DFT results

DFT-HSE06 run on cesium indium bromide (Cs₂InBr₅) (P4/mmm, No. 123) finished: calculated band gap = 3.08 eV
DFT-PBEsol run on bismuth oxide (Bi₂O₃) (R3̄c, No. 167) finished: mean atomic volume = 15.9 A^3/atom [measured: Bi2O3 (P-421c): volume 16.88 Å³/atom (diffraction)]
optB88-vdW run on NaAuPbTe2 (P2/c) (remark: doubtful) finished: CBM effective mass = 0.23 m_0
DFT-PBEsol run on intermetallic LiCu₂Ni (P4/mmm, No. 123) finished: mean atomic volume = 11.0 A^3/atom
HSE12 run on tungsten oxide (WO₃) (Pbcm, No. 57) finished: calculated band gap = 3.11 eV [measured: WO3 (P21/c): band gap 2.7 eV (n-type)]
DFT-PBEsol run on wolframite-type GaTaO₄ (P2/c, No. 13), -0.5% axial strain in the [100] direction finished: wavenumber of the lowest-lying optical phonon at the Brillouin zone centre (negative if imaginary) = 113.3 cm⁻¹, average high-frequency dielectric constant = 5.074, orientationally averaged refractive index in the long-wavelength limit = 2.252
PET-OMat-S (machine-learned potential) run on hafnium molybdenum vanadium nitride (HfMoVN₃) (Imm2, No. 44) finished: mean atomic volume = 10.4 A^3/atom
rev-vdW-DF2 run on BN (P6̄m2, No. 187), at 4.5 GPa (remark: doubtful) finished: κ_ph ∥ c at 300 K = 18.48 W/mK [measured: BN (hexagonal (α-BN), P63/mmc) at ambient pressure: thermal conductivity 2.9 W/(m K) (along c)]